{"compound": "L10 CoPt", "space_group": "P4/mmm", "system": "-1.2% uniaxial strain along [110]", "experiment": "CoPt (P4/mmm): ordered moment 1.7 μB (for Co, on a powder)", "method": "PBEsol", "electronic density of states near the Fermi level (within about 0.2 eV) [states/eV per atom]": 1.077, "average electron speed at the Fermi level [10⁵ m/s]": 4.011, "degree of spin polarisation around E_F [%]": -60.93, "maximum site-projected spin moment [μB]": 1.859, "E_strain [meV atom⁻¹]": 1.340, "uniaxial stress (tension positive) [GPa]": -2.757}
{"compound": "SrAg2Au", "space_group": "R3m", "method": "HSE06", "electronic density of states near the Fermi level (within about 0.2 eV) [states/eV per atom]": 0.293, "average electron speed at the Fermi level [10⁵ m/s]": 8.990}
{"compound": "Bi2Mn2Sr", "space_group": "P-3m1, trigonal", "system": "using the CaMn2Bi2 cell parameters", "method": "SCAN", "electronic density of states near the Fermi level (within about 0.2 eV) [states/eV per atom]": 0.318, "degree of spin polarisation around E_F [%]": -64.25, "maximum site-projected spin moment [μB]": 4.398}
{"compound": "InIr2Mg", "space_group": "Fm-3m, cubic", "method": "HSEsol", "electronic density of states near the Fermi level (within about 0.2 eV) [states/eV per atom]": 0.211, "average electron speed at the Fermi level [10⁵ m/s]": 12.19}
{"compound": "MoSi2Zr", "space_group": "P21/m, monoclinic", "method": "r²SCAN", "electronic density of states near the Fermi level (within about 0.2 eV) [states/eV per atom]": 0.405}
{"compound": "NbNiSi", "space_group": "Imma, orthorhombic", "method": "rev-vdW-DF2", "electronic density of states near the Fermi level (within about 0.2 eV) [states/eV per atom]": 0.685}
{"compound": "Ir2Si", "space_group": "Fm-3m, cubic", "method": "SCAN+rVV10", "electronic density of states near the Fermi level (within about 0.2 eV) [states/eV per atom]": 0.764, "average electron speed at the Fermi level [10⁵ m/s]": 7.202}
{"compound": "CaFe2PSi", "space_group": "I4mm, tetragonal", "method": "r²SCAN", "electronic density of states near the Fermi level (within about 0.2 eV) [states/eV per atom]": 0.732}
{"compound": "CFe3Pd", "space_group": "Pm-3m, cubic", "method": "rSCAN", "electronic density of states near the Fermi level (within about 0.2 eV) [states/eV per atom]": 0.667, "degree of spin polarisation around E_F [%]": -66.74, "maximum site-projected spin moment [μB]": 2.856}
{"compound": "AgAuZr6", "space_group": "Pm-3, cubic", "method": "PBEsol", "electronic density of states near the Fermi level (within about 0.2 eV) [states/eV per atom]": 1.211, "polycrystalline shear modulus in the Voigt-Reuss-Hill approximation [GPa]": 51.14, "Hill-averaged Young's modulus [GPa]": 134.5, "c11 [GPa]": 221.8, "c12 [GPa]": 70.29, "c44 [GPa]": 39.12}
{"compound": "CuSb3Zr2", "space_group": "P-4m2, tetragonal", "method": "HSE06", "electronic density of states near the Fermi level (within about 0.2 eV) [states/eV per atom]": 0.308}
{"compound": "V4AuGa", "space_group": "Cmmm", "method": "HSE06", "electronic density of states near the Fermi level (within about 0.2 eV) [states/eV per atom]": 0.651}
{"compound": "Ni2PtRuSi2", "space_group": "P4mm, tetragonal", "method": "MVS", "electronic density of states near the Fermi level (within about 0.2 eV) [states/eV per atom]": 0.627}
{"compound": "RuTa5", "space_group": "Cmmm, orthorhombic", "system": "ε_[100] = +3%, uniaxial", "method": "PBEsol", "electronic density of states near the Fermi level (within about 0.2 eV) [states/eV per atom]": 0.748, "E_strain [meV atom⁻¹]": 9.257, "uniaxial stress (tension positive) [GPa]": 6.375}
{"compound": "L10 AuCu", "space_group": "P4/mmm", "system": "-1.6% uniaxial strain along [001]", "method": "PBEsol", "electronic density of states near the Fermi level (within about 0.2 eV) [states/eV per atom]": 0.296}
{"compound": "CGe3Si2Sn2", "space_group": "Amm2, orthorhombic", "system": "under an applied pressure of 6 GPa", "method": "MS-PBEl", "electronic density of states near the Fermi level (within about 0.2 eV) [states/eV per atom]": 0.125}
{"compound": "BrCs2Hg", "space_group": "Cmcm, orthorhombic", "method": "PBEsol", "remark": "doubtful", "electronic density of states near the Fermi level (within about 0.2 eV) [states/eV per atom]": 0.400}
{"compound": "WC-type niobium nitride", "method": "r²SCAN+rVV10", "electronic density of states near the Fermi level (within about 0.2 eV) [states/eV per atom]": 0.090}
{"compound": "Co3IrNb4", "space_group": "I4/mmm, tetragonal", "system": "ε_[110] = -1.5%, uniaxial", "method": "r²SCAN+SOC", "electronic density of states near the Fermi level (within about 0.2 eV) [states/eV per atom]": 0.946, "E_strain [meV atom⁻¹]": 0.774, "uniaxial stress (tension positive) [GPa]": -1.098}
{"compound": "CuIrN2Sr2", "space_group": "Pmmm, orthorhombic", "method": "HSE06", "electronic density of states near the Fermi level (within about 0.2 eV) [states/eV per atom]": 0.113, "polycrystalline shear modulus in the Voigt-Reuss-Hill approximation [GPa]": 51.27, "Hill-averaged Young's modulus [GPa]": 131.7, "ν_H": 0.284, "aggregate compressional wave velocity V_P [km s⁻¹]": 4.919, "transverse elastic wave velocity in the polycrystal [km s⁻¹]": 2.700}
{"compound": "AlZrIn6", "space_group": "P4/mmm", "system": "on the lattice of MgZrIn6", "method": "HSE06", "electronic density of states near the Fermi level (within about 0.2 eV) [states/eV per atom]": 0.378}
{"compound": "BaCuSn", "space_group": "P4/nmm, tetragonal", "system": "using the CaCuSn cell parameters", "method": "r²SCAN", "remark": "doubtful", "electronic density of states near the Fermi level (within about 0.2 eV) [states/eV per atom]": 0.465}
{"compound": "NNi6Zn2", "space_group": "P4/mmm, tetragonal", "method": "LDA", "electronic density of states near the Fermi level (within about 0.2 eV) [states/eV per atom]": 0.724}
{"compound": "ordered Ge0.5Si3.5C", "space_group": "R3m, rhombohedral", "system": "under an applied pressure of 2 GPa", "method": "r²SCAN", "electronic density of states near the Fermi level (within about 0.2 eV) [states/eV per atom]": 0.074}
{"compound": "MnZn5", "space_group": "Cmmm, orthorhombic", "method": "r²SCAN", "electronic density of states near the Fermi level (within about 0.2 eV) [states/eV per atom]": 0.298, "degree of spin polarisation around E_F [%]": -27.20, "maximum site-projected spin moment [μB]": 3.659}
{"compound": "C2NiSc", "space_group": "Amm2, orthorhombic", "system": "using the LaNiC2 cell parameters", "method": "PBEsol", "electronic density of states near the Fermi level (within about 0.2 eV) [states/eV per atom]": 0.408, "average electron speed at the Fermi level [10⁵ m/s]": 3.070}
{"compound": "Al3Cu2Y", "space_group": "P6/mmm, hexagonal", "system": "shear strain of +4.5% between the [0001] and [11-20] directions", "method": "r²SCAN", "electronic density of states near the Fermi level (within about 0.2 eV) [states/eV per atom]": 0.241, "E_strain [meV atom⁻¹]": 9.024, "shearing stress [GPa]": 3.892}
{"compound": "HfSSe3W", "space_group": "P3m1, trigonal", "method": "SCAN", "electronic density of states near the Fermi level (within about 0.2 eV) [states/eV per atom]": 0.211}
{"compound": "Cu3Ni3Sn2", "space_group": "Fmmm, orthorhombic", "system": "+3% (100) biaxial strain, out-of-plane dimension fixed", "method": "OFR2", "electronic density of states near the Fermi level (within about 0.2 eV) [states/eV per atom]": 0.608}
{"compound": "TiVW2", "space_group": "Cmmm, orthorhombic", "method": "HSE06", "electronic density of states near the Fermi level (within about 0.2 eV) [states/eV per atom]": 0.813, "average electron speed at the Fermi level [10⁵ m/s]": 4.379}
{"compound": "BaCu2Ni", "space_group": "R-3m, rhombohedral", "method": "PBEsol", "electronic density of states near the Fermi level (within about 0.2 eV) [states/eV per atom]": 0.558, "average electron speed at the Fermi level [10⁵ m/s]": 4.575, "polycrystalline shear modulus in the Voigt-Reuss-Hill approximation [GPa]": 24.57, "Hill-averaged Young's modulus [GPa]": 65.48, "c11 [GPa]": 153.1, "c12 [GPa]": 57.37}
{"compound": "PtTe", "space_group": "Cmcm", "method": "LDA", "electronic density of states near the Fermi level (within about 0.2 eV) [states/eV per atom]": 0.444, "average electron speed at the Fermi level [10⁵ m/s]": 7.588}